Q: What does DFT-PBEsol give for TaSi2 [Fddd]?
A: The DOS within ~0.4 eV of E_F is 0.308 states/eV per atom, the G_VRH is 121.0 GPa, the Young's modulus E in the Hill approximation is 297.9 GPa, the VRH Poisson's ratio is 0.231, the speed of sound (longitudinal, polycrystalline) is 6.153 km/s and the transverse elastic wave velocity in the polycrystal is 3.639 km/s.
Experiment gives TaSi2 (P6422) a shear modulus of 151 GPa (295 K, resonant ultrasound spectroscopy), a Young's modulus of 359 GPa (295 K, resonant ultrasound spectroscopy) and a Poisson's ratio of 0.19 (295 K, resonant ultrasound spectroscopy).

Task: estimate the DFT-PBEsol result for Cr3Sn [P63/mmc].
Answer: enthalpy of formation 0.2 eV/atom

Q: What does AM05 give for MgCdTeSe [Cm] ((4,4) superlattice) (remark: doubtful: it includes the strain energy of another functional's geometry)?
A: The enthalpy of formation is -0.7 eV/atom.

Q: What does PET-OMat-S (machine-learned potential) give for ordered Cr₅Sn₀.₅Ge₀.₅ [Cmmm] ((1,1) superlattice)?
A: The enthalpy of formation is 0.1 eV/atom.

Q: What does DFT-PBEsol give for Cu₂SiGeAs₂S₂ [R3m] ((2,2) superlattice)?
A: The enthalpy of formation is -0.3 eV/atom.

Task: estimate the AM05 result for ε-Ag₃Sn.
Answer: calculated E_gap 0.0 eV
As measured, it has a band gap of 0 eV (a metal, no gap).

Q: What does hybrid DFT (HSE06) give for Ti₂PdIrSiGe [Pm] ((1,1) superlattice)?
A: The calculated E_gap is 0.0 eV.

Q: What does DFT-PBEsol give for ZrTiSiGe [Pmm2] ((2,2) superlattice)?
A: The atomic volume is 16 Å^3/atom.

Task: estimate the DFT (r2SCAN) result for HfTiZr₂Ta₄Ge₄ [P4mm] ((1,1) superlattice).
Answer: enthalpy of formation -0.6 eV/atom

Task: estimate the r2SCAN+rVV10+SOC result for a 2D slab of CrSCl (remark: doubtful).
Answer: electron affinity 4.9 eV

Task: estimate the PET-OMat-S (machine-learned potential) result for YLuAg₂Te₄ [P3̄m1] ((1,1) superlattice).
Answer: G_VRH 14.76 GPa, Young's modulus E in the Hill approximation 39.96 GPa, C11 71.14 GPa, C12 30.50 GPa, C13 33.54 GPa and C33 72.98 GPa

Q: What does PBEsol+DMFT give for VB [Pnma]?
A: The largest screened d-shell local moment in the paramagnetic phase is 0.000 μ_B, the maximum equal-time d-shell moment is 1.764 μ_B and the QP mass enhancement is 1.176.

Task: estimate the vdW-DF-cx result for CoPdMn₂ [R3̄m].
Answer: DOS within ~0.4 eV of E_F 1.251 states/eV per atom, degree of spin polarisation around E_F 17.13 % and maximum spin magnetic moment on a single atom 2.980 μ_B

Task: estimate the hybrid DFT (HSE06) result for CaGeN [P4/nmm].
Answer: bulk elastic modulus 89 GPa

Task: estimate the SOGGA11 result for CuNiZn2Ge [P2/m] (1 + 1 superlattice).
Answer: DOS within ~0.4 eV of E_F 0.290 states/eV per atom

Task: estimate the DFT-PBEsol result for Zn₄S₂SeTe [P4̄m2].
Answer: atomic volume 22 Å^3/atom

Task: estimate the hybrid DFT (HSE06) result for TaNb3Co2Ni2 [I4mm] (1 + 1 superlattice).
Answer: enthalpy of formation 0.1 eV/atom

Task: estimate the DFT (r2SCAN) result for Zr4TeSe [C2/m].
Answer: atomic volume 23 Å^3/atom

Task: estimate the RPA@r2SCAN result for TiRhCu2Ni2 [Imm2] (1 + 1 superlattice).
Answer: enthalpy of formation -0.2 eV/atom

Task: estimate the r2SCAN+D3(BJ) result for a 2D slab of PbZnSeTe (bilayer, one layer rotated by 180°, Se at the hollow site) (remark: doubtful).
Answer: electron affinity 4.3 eV

Q: What does SOGGA give for ordered Ta₀.₅Nb₀.₅Pd₃ [Pmm2] ((1,1) superlattice)?
A: The atomic volume is 15 Å^3/atom.

Task: estimate the PET-OMat-S (machine-learned potential) result for Ba2Ca2Mg3Cd [Fmmm] (1 + 1 superlattice).
Answer: G_VRH 12.24 GPa, Young's modulus E in the Hill approximation 30.45 GPa, highest zone-center phonon frequency of the computed cell 183.5 cm^-1, VRH Poisson's ratio 0.243, speed of sound (longitudinal, polycrystalline) 3.377 km/s and transverse elastic wave velocity in the polycrystal 1.966 km/s

Task: estimate the DFT (r2SCAN) result for IrAl₂ [Fm3̄m].
Answer: enthalpy of formation -0.8 eV/atom

Task: estimate the DFT (r2SCAN) result for MoPt₂ [I4/mmm].
Answer: mass density 17.69 g/cc, average nearest-neighbor distance ⟨d_NN⟩ 2.733 Å, lattice parameter a 2.760 Å, c-axis lattice parameter 11.98 Å and average distance from Pt to its 12 nearest neighbors 2.803 Å

Q: What does SevenNet-0 (machine-learned potential) give for NbTaAl [P6₃/mmc]?
A: The enthalpy of formation is -0.2 eV/atom.

Q: What does DFT (r2SCAN) give for CsAuTe [Cmcm]?
A: The enthalpy of formation is -0.8 eV/atom.

Task: estimate the DFT (r2SCAN) result for CsAgCdSe₂ [I4̄m2].
Answer: average electron effective mass 0.20 m_e

Task: estimate the DFT-PBEsol result for Hg₅ZnSeSTe₄ [P3m1] ((1,1) superlattice).
Answer: atomic volume 31 Å^3/atom

Q: What does DFT-PBEsol give for ordered Ba₀.₅Ca₀.₅O₂ [Cmmm] ((1,1) superlattice)?
A: The atomic volume is 14 Å^3/atom.

Q: What does TM give for ordered Cd₀.₅Hg₀.₅Se [P4/nmm] ((2,2) superlattice)?
A: The DOS within ~0.4 eV of E_F is 0.424 states/eV per atom.

Q: What does rev-vdW-DF2 give for a 2D slab of PbZnSe₂ (bilayer, 180° twist, Se on top of Se)?
A: The lattice parameter a is 4.028 Å, the average nearest-neighbor distance ⟨d_NN⟩ is 2.585 Å, the out-of-plane distance between the outermost atoms is 12.95 Å and the interlayer separation d (center to center) is 7.989 Å.

Q: What does DFT (LDA) give for a 2D slab of ordered In₀.₅Ga₀.₅Se (parallel-stacked bilayer, Se on top of Ga) (remark: doubtful)?
A: The E_vac − E_VBM is 5.5 eV.